Calculated properties

1. orthorhombic Pb2(BF4)F3 (Fdd2, No. 43): PBE volume 19 Å³/atom
2. tetragonal MgAl2SnAs4 (I-4, No. 82): r²SCAN+rVV10 volume 25 Å³/atom
3. orthorhombic Mn2(SO3)(OH)2 (Pnma, No. 62): r²SCAN+U volume 11 Å³/atom [measured: volume 10.96 Å³/atom (293 K, diffraction)]
4. tetragonal Mn3Ru (P4/mmm, No. 123): r2SCAN volume 14 Å³/atom
5. tetragonal thallium tetrafluoroaluminate (TlAlF4) (I-42m, No. 121): PBE volume 21 Å³/atom [measured: TlAlF4 (P4/mmm): volume 13.87 Å³/atom (diffraction)]
6. Li7Ir6In3 (R-3m): r2SCAN volume 14 Å³/atom
7. GeAs2 (P-3m1): r2SCAN volume 20 Å³/atom
8. orthorhombic Te2S3 (Pnma, No. 62): r²SCAN+rVV10 volume 27 Å³/atom
9. trigonal CsTa3O6(SeO3)2 (P-3m1, No. 164): PBE volume 17 Å³/atom [measured: volume 15.47 Å³/atom (293 K, diffraction)]
10. monoclinic NaFeNbO4 (Cm, No. 8): r²SCAN+U volume 14 Å³/atom
11. monoclinic Gd3W2B10 (P2/m, No. 10): r2SCAN volume 11 Å³/atom
12. tetragonal U2RuIr5 (P4/mmm, No. 123): r2SCAN volume 16 Å³/atom
13. trigonal BiCuS2 (P-3m1, No. 164): r2SCAN volume 22 Å³/atom [measured: BiCuS2 (Pnma): volume 21.81 Å³/atom (diffraction)]
14. rhombohedral LuYCl6 (R3, No. 146): r²SCAN0 volume 31 Å³/atom
15. ScAuAl (P-62m): r2SCAN volume 18 Å³/atom
16. Ni3CuAlSi3 (Pmm2): r2SCAN volume 12 Å³/atom
17. triclinic Na2NiCoO4 (P-1, No. 2): r2SCAN volume 10 Å³/atom
18. monoclinic HfCoH6 (C2/c, No. 15): r2SCAN volume 6 Å³/atom
19. orthorhombic FeHfF6 (Immm, No. 71): r²SCAN+U volume 17 Å³/atom
20. MnNi3Be2 (P4/mmm): r2SCAN volume 10 Å³/atom
21. Fe3O2Br5 (C2/m): r²SCAN+U+rVV10 volume 28 Å³/atom
22. triclinic Li3Tl2Al2F11 (P1, No. 1): r2SCAN volume 13 Å³/atom
23. triclinic Cs3MnO2(SeO3) (P-1, No. 2): r²SCAN+U volume 22 Å³/atom
24. monoclinic CoMnF6 (C2, No. 5): r²SCAN+U volume 12 Å³/atom
25. trigonal Na2Eu2ZnO5 (P3m1, No. 156): r2SCAN volume 14 Å³/atom
26. hexagonal Y3Mg2Sn3 (P63/mcm, No. 193): r2SCAN volume 27 Å³/atom
27. tetragonal CaLa2Si2 (P4/mbm, No. 127): r²SCAN+rVV10 volume 27 Å³/atom
28. tetragonal Na2RhH2 (I4/mmm, No. 139): rev-vdW-DF2 volume 13 Å³/atom
29. monoclinic La2CuNiO6 (P21/c, No. 14): r2SCAN volume 11 Å³/atom
30. Heusler Ru2TiSn (Fm-3m): PBE volume 16 Å³/atom
31. hexagonal ScFe6Sn6 (P6/mmm, No. 191): PBE volume 17 Å³/atom
32. Fe3VO6 (C2): r²SCAN+U volume 11 Å³/atom